DFT (r2SCAN) predicts that Ba2CeZnSe5 (Cmc2_1, #36) has a r2SCAN gap without SOC of 0.68 eV. DFT (r2SCAN) gives P11H3 (Cm, #8) a r2SCAN gap without SOC of 1.55 eV. DFT (r2SCAN) predicts that CsPaV2O8 (P-3m1, #164) has a r2SCAN gap without SOC of 3.51 eV. DFT (r2SCAN) gives Cu2MgSiS4 (I-42m, #121) a r2SCAN gap without SOC of 2.12 eV. In experiments on Cu2MgSiS4 (orthorhombic, Pmn21), the band gap is 3.2 eV. DFT (r2SCAN) gives olivine-type Mg2SiSe4 a r2SCAN gap without SOC of 2.62 eV. DFT (r2SCAN) gives C6H16Br4Cu2N2 (P2_1/c, #14) a r2SCAN gap without SOC of 2.64 eV. DFT (r2SCAN) predicts that TlAg3ZrTe4 (P-43m, #215) has a r2SCAN gap without SOC of 1.78 eV. DFT (r2SCAN) gives YAB (YAl3(BO3)4) (R32) a r2SCAN gap without SOC of 6.10 eV. When it is measured, the optical gap is 7.5 eV (ultraviolet transmission cutoff). DFT (r2SCAN) predicts that Tl2AgNp3O12 (R-3m, #166) has a r2SCAN gap without SOC of 0.92 eV. DFT (r2SCAN) gives C3H10Br3NSn (P2_1, #4) a r2SCAN gap without SOC of 2.85 eV. DFT (r2SCAN) predicts that BaSrMgAsP (Cmc2_1, #36) has a r2SCAN gap without SOC of 1.53 eV. DFT (r2SCAN) gives Li4Ge (P213) a r2SCAN gap without SOC of 0.29 eV.